DFT results

Crystal, Symmetry, System, Theory, Remark, Result, measured
Hf2S3Se3Ti, P3m1, biaxially strained by -2.4% in the (0001) plane, r2SCAN0, "doubtful: the step to a band edge, which was taken from another method's bands, may not hold here", theoretical band gap 1.23 eV, -
Cd2SnGeO6, R3, on the lattice of Zn2SnGeO6, DFT-PBE, -, theoretical smallest direct gap 1.990 eV, -
AsCu3P, Pmm2, -, DFT-PBE, -, volume 16.9 Å³ per atom, -
CdPbTi2, P4/mmm, -, DFT-PBE, -, density 8.733 g/cm³; mean distance to the nearest neighbour 3.030 Å, -
Al3Ga3In2N8, Cm, uniaxial strain ε = +0.5% along [001], SevenNet-0 (machine-learned potential), -, "energy relative to the unstrained cell 0.222 meV/atom; uniaxial stress, positive in tension 1.155 GPa", -
Hf2O6PbSr, P4/nbm, -, DFT (LDA), -, volume 13.3 Å³ per atom, -
HfO8Ti2V, Pm, -, BLYP, doubtful: it includes the strain energy of another functional's geometry, formation energy -3.14 eV per atom, -
SSeW, P-3m1, -, vdW-DF-C09, -, electron effective mass 0.44 electron masses, -
GeMgO6Y2, P4/mmm, -, DFT-PBEsol, -, density 5.747 g/cm³; mean distance to the nearest neighbour 1.988 Å; lattice constant a 3.772 Å; lattice constant c 7.531 Å; mean distance from the Y site to its 12 nearest neighbours 2.673 Å, -
AsMn2Na2Sb, P4mm, -, DFT-PBEsol, -, formation energy -0.26 eV per atom, -
rock-salt GeS, Fm-3m, -, optB88-vdW, -, volume 20.9 Å³ per atom, GeS (Pnma): volume = 20.54 Å³/atom (diffraction)
Sn2S3Se, Pm, +2% biaxial strain in the (100) plane, PBE+D3, -, theoretical smallest direct gap 0.879 eV, -